Simulation summary

At the PBE level, Pb3Hg2ZnTe6 [P3m1, #156] shows an electron effective mass m* of 0.15 mₑ.

According to PBE, Hf2Cr3B6 [Cmmm, #65] has an E_f of -0.4 eV/atom.

At the PBEsol level, tetragonal ZrO2 (+3% uniaxial strain along [001]) (remark: without LO-TO splitting) shows a highest phonon wavenumber at q = 0 (without LO–TO splitting) of 640 cm⁻¹. In experiments on unstrained ZrO2 (tetragonal, P42/nmc), the highest zone-centre phonon is 648 cm⁻¹ (powder, Raman spectroscopy).

At the PBEsol level, Ge3Si3N8 [P-6, #174] (-3% biaxial strain in the (0001) plane) shows a V/N of 11 Å³ per atom.

According to HSEsol, CrHf4NbN6 [P-3m1, #164] (+2.4% uniaxial strain along [0001]) has a calculated bandgap of 0.0 eV.

At the PBE level, Mg2SSe [P3m1, #156] shows a calculated bandgap of 2.8 eV.

According to LDA, B27 TiSi (+2% uniaxial strain along [010]) has an average DOS within approximately ±0.2 eV of the Fermi level of 0.282 states/eV per atom, a strain energy of 3.620 meV atom⁻¹ and a longitudinal stress in uniaxial tension (+) or compression (−) of 4.544 GPa.

According to r2SCAN, Co2Ni2SiGe3 [Pm, #6] has a density of 7.812 g/cm³, an average nearest-neighbor distance of 2.307 Å, a cell parameter a of 5.133 Å, a b of 3.381 Å, a length of lattice vector c of 5.894 Å and a cell angle beta (conventional cell) of 90.35 degrees.

According to PBE, MnCoPt6 [P4mm] has an average DOS within approximately ±0.4 eV of the Fermi level of 1.092 states/eV per atom and a maximum site-projected spin moment of 3.672 μB.

According to PBE, a 2D form of Sb4SSe5 (remark: doubtful: it includes the strain energy of another functional's geometry) has an E_f of -0.2 eV/atom.

According to PET-OMat-S (machine-learned potential), ZrVSiN [R3m] has a V/N of 14 Å³ per atom.

According to PET-OMat-S (machine-learned potential), NbAs [I41md] (on the lattice of NbP) has a compression modulus of 252 GPa. Experimentally, NbAs (tetragonal, I41md) has a bulk modulus of 180 GPa (high-pressure XRD).

At the PBE level, a 2D form of HfZrO3Te (remark: doubtful) shows an IP of 5.1 eV.

At the PBE level, PdAg5Sn2 [Pmm2, #25] (+1% biaxial strain in the (100) plane) shows a V/N of 19 Å³ per atom.

According to PBEsol, smithsonite (ZnCO3) [R-3c, #167] (+1.5% biaxial strain in the (0001) plane) has a cell parameter a of 4.735 Å, a length of lattice vector c of 14.65 Å, a density of 4.390 g/cm³, an average nearest-neighbor distance of 1.461 Å, a shortest Zn–X distance (X in the first shell) of 2.123 Å and a distance from Zn to its farthest first-shell neighbor of 2.123 Å. As measured, unstrained ZnCO3 (calcite type (smithsonite), R-3c) has a = 4.653, c = 15.025 Å (299 K, X-ray diffraction). As measured, unstrained ZnCO3 (smithsonite, R-3c) has a density of 4.434 g/cm³ (from X-ray cell).

According to rev-vdW-DF2, ZnSnO2 [P4mm, #99] (at 4 GPa) has a lowest ω_opt(Γ) (< 0 if imaginary) of 147.2 cm⁻¹.